First-principles data

SbSeI in F-43m by HSE06 hybrid DFT => computed VBM–CBM gap 1.86 eV [experimental value: SbSeI (Pnma): band gap = 1.7 eV]
tetragonal SrNaN in P4/nmm, no. 129 by HSE06 hybrid DFT => computed VBM–CBM gap 1.61 eV
SrTe3 in P-421m by r2SCAN+rVV10 => computed VBM–CBM gap 0.85 eV
tetragonal InZn2CuSe4 in I-4, no. 82 by HSE06 hybrid DFT => computed VBM–CBM gap 1.40 eV
tetragonal SrRa2F6 in I4/mmm, no. 139 by HSE06 hybrid DFT => computed VBM–CBM gap 7.87 eV
rhombohedral ZnPbF6 in R-3, no. 148 by HSE06 hybrid DFT => computed VBM–CBM gap 4.13 eV
orthorhombic VCs3O4 in Imm2, no. 44 by HSE06 hybrid DFT => computed VBM–CBM gap 5.23 eV
tetragonal Al2Zn2AgIr3 in P4/mmm, no. 123, nonmagnetic calculation by r2SCAN meta-GGA => computed VBM–CBM gap 0.00 eV
orthorhombic VAg2RbS4 in Ama2, no. 40 by HSE06 hybrid DFT => computed VBM–CBM gap 1.90 eV
orthorhombic GaI in Cmcm, no. 63 by HSE06 hybrid DFT => computed VBM–CBM gap 2.04 eV
orthorhombic Sc2CuRbSe4 in Cmcm, no. 63 by HSE06 hybrid DFT => computed VBM–CBM gap 1.48 eV
tetragonal RuSr2H5 in I4mm, no. 107 by r2SCAN meta-GGA => computed VBM–CBM gap 0.00 eV
KBiS2 in C2/c by HSE06 hybrid DFT => computed VBM–CBM gap 2.08 eV [experimental value: KBiS2 (R-3m): band gap = 1.55 eV (powder, diffuse reflectance)]
tetragonal AuCl in P4_2/ncm, no. 138, start: r²SCAN by GW (G₀W₀@r2SCAN) => computed VBM–CBM gap 3.31 eV
monoclinic MoK2O3S in C2/m, no. 12 by HSE06 hybrid DFT => computed VBM–CBM gap 3.99 eV
tetragonal HgZnSe4C4N4 in I-4, no. 82 by DD-RSH-CAM with spin-orbit coupling => computed VBM–CBM gap 4.60 eV
KAgCa2Cl6 in R3 by HSE06 hybrid DFT => computed VBM–CBM gap 5.22 eV
tetragonal HgRbCs2H4F in I4/mcm, no. 140 by HSE06 hybrid DFT => computed VBM–CBM gap 4.52 eV
monoclinic C2HN3 in Cc, no. 9 by HSE06 hybrid DFT => computed VBM–CBM gap 5.38 eV
KAlF4 in P-62m by HSE06 hybrid DFT => computed VBM–CBM gap 9.31 eV
monoclinic SbNF8 in Cm, no. 8 by HSE06 hybrid DFT => computed VBM–CBM gap 4.72 eV
cubic GeCl4 in I-43m, no. 217 by HSE06 hybrid DFT => computed VBM–CBM gap 5.65 eV
Rb2SnF6 in P-3m1 by HSE06 hybrid DFT => computed VBM–CBM gap 7.93 eV
rhombohedral CsTaB2O6 in R-3m, no. 166 by DD-r2SCANH with spin-orbit coupling => computed VBM–CBM gap 6.25 eV
hexagonal YCl3 in P6_3/mcm, no. 193 by r2SCAN+rVV10 => computed VBM–CBM gap 3.93 eV
triclinic Hg3Rb6Ge4O12 in P1, no. 1 by HSE06 hybrid DFT => computed VBM–CBM gap 3.35 eV
tetragonal TiSi2O6 in P4_32_12, no. 96 by HSE06 hybrid DFT => computed VBM–CBM gap 6.19 eV
tetragonal Hf3ThO8 in P-42m, no. 111 by HSE06 hybrid DFT => computed VBM–CBM gap 5.68 eV
AgSbO3 in R-3c by HSE06 hybrid DFT => computed VBM–CBM gap 1.05 eV [experimental value: AgSbO3 (phase not stated): band gap = 2.58 eV]
monoclinic CoLiF4 in P2_1/c, no. 14 by r2SCAN+U => computed VBM–CBM gap 2.78 eV
rhombohedral KBaB2H8 in R-3m, no. 166 by r2SCAN+rVV10 => computed VBM–CBM gap 0.00 eV
tetragonal HgBaCl2F in I4/mmm, no. 139 by HSE06 hybrid DFT => computed VBM–CBM gap 2.25 eV